DFT (r2SCAN) gives blossite (copper pyrovanadate) (remark: without LO-TO splitting) a highest zone-center phonon of 979 cm⁻¹.

r2SCAN+rVV10 gives MnTi2S6 (manganese titanium sulfide) [No. 164] (remark: has imaginary modes; without LO-TO splitting) a highest zone-center phonon of 406 cm⁻¹.

DFT (r2SCAN) gives Ba3Sc4O9 (barium scandium oxide) [No. 148] (remark: without LO-TO splitting) a highest zone-center phonon of 724 cm⁻¹.

r2SCAN+rVV10 predicts that Tl2PdCl6 (thallium palladium chloride) [No. 225] (remark: without LO-TO splitting) has a highest zone-center phonon of 342 cm⁻¹.

DFT (r2SCAN) predicts that Ca3NbO6 (calcium niobium oxide) [No. 148] (remark: has imaginary modes; without LO-TO splitting) has a highest zone-center phonon of 721 cm⁻¹.

DFT (r2SCAN) predicts that BaGe3 (barium germanide) [No. 194] (remark: without LO-TO splitting) has a highest zone-center phonon of 244 cm⁻¹.

r2SCAN+rVV10 gives lithium hydrogen sulfate [No. 14] (remark: without LO-TO splitting) a highest zone-center phonon of 3056 cm⁻¹.

DFT (r2SCAN) predicts that tribarium silicate [No. 140] (remark: without LO-TO splitting) has a highest zone-center phonon of 898 cm⁻¹.

r2SCAN+rVV10 gives MgIn2Se4 [R-3m] (remark: without LO-TO splitting) a highest zone-center phonon of 273 cm⁻¹.

r2SCAN+rVV10 gives Rb3Nb2Br9 (rubidium niobium bromide) [No. 194] (remark: has imaginary modes; without LO-TO splitting) a highest zone-center phonon of 290 cm⁻¹.

r2SCAN+rVV10 predicts that CsCaPS4 [P21/m] (remark: has imaginary modes; without LO-TO splitting) has a highest zone-center phonon of 581 cm⁻¹.

DFT (r2SCAN) gives KIn(SeO3)2 [Pnma] (remark: without LO-TO splitting) a highest zone-center phonon of 850 cm⁻¹.

PBEsol+U predicts that ordered Ba0.5Ca0.5Fe2O4 [No. 162] (remark: without LO-TO splitting) has a highest zone-center phonon of 787 cm⁻¹.

r2SCAN+U gives Ag1 Fe1 O7 P2 [No. 14] (remark: without LO-TO splitting) a highest zone-center phonon of 1231 cm⁻¹.

DFT (r2SCAN) gives Ca122 [No. 139] (remark: without LO-TO splitting) a highest zone-center phonon of 280 cm⁻¹.

Experiment gives Ge0.25Si0.75 (diamond-type random alloy, Fd-3m) a highest zone-centre phonon of 502 cm⁻¹ (film, 300 K, Raman scattering). DFT (r2SCAN) predicts that ordered Ge0.25Si0.75 [No. 115] (remark: without LO-TO splitting) has a highest zone-center phonon of 495 cm⁻¹.